{"compound": "Mo2Re", "space_group": "No. 69", "system": "+1% biaxial strain in the (001) plane", "method": "DFT-PBEsol", "lattice constant a [Å]": 3.132, "lattice constant b [Å]": 4.451, "lattice constant c [Å]": 13.10, "density [g/cm³]": 13.76, "mean distance to the nearest neighbour [Å]": 2.679, "shortest distance from Mo to its first shell of neighbours [Å]": 2.679}
{"compound": "Au2Ga2SeTe3", "space_group": "Pmm2", "system": "at 4.5 GPa", "method": "DFT-PBE", "remark": "doubtful", "density of states within about 0.2 eV of the Fermi level [states/eV per atom]": 0.383}
{"compound": "La2Mg17", "space_group": "R-3m", "method": "r2SCAN+SOC", "density of states within about 0.4 eV of the Fermi level [states/eV per atom]": 0.435}
{"compound": "HfS8SnZr2", "space_group": "No. 82", "method": "MACE-MPA-0 (machine-learned potential)", "elastic constant C11 [GPa]": 141.8, "elastic constant C12 [GPa]": 79.96, "elastic constant C13 [GPa]": 62.30, "elastic constant C33 [GPa]": 149.1, "elastic constant C44 [GPa]": -3.47}
{"compound": "Ag3Cu3Sn2", "space_group": "Amm2", "system": "+1% uniaxial strain along [010]", "method": "DFT-PBE", "longest distance from Sn to its first shell of neighbours [Å]": 3.291, "mean transverse strain [%]": -0.349}
{"compound": "zinc germanium diarsenide", "space_group": "No. 160", "method": "SevenNet-0 (machine-learned potential)", "volume [Å³/atom]": 23.7, "experimental value": "ZnGeAs2 (I-42d): volume 22.40 Å³/atom (diffraction)"}
{"compound": "C15 Zn2Zr", "space_group": "No. 227", "method": "DFT-PBEsol", "bulk modulus [GPa]": 119}
{"compound": "ordered Sb2S1.5Se1.5", "system": "2D slab, +2% biaxial strain in its plane", "method": "DFT-PBE", "remark": "doubtful", "height between the outermost atoms [Å]": 6.467, "longest distance from Sb to its first shell of neighbours [Å]": 3.152}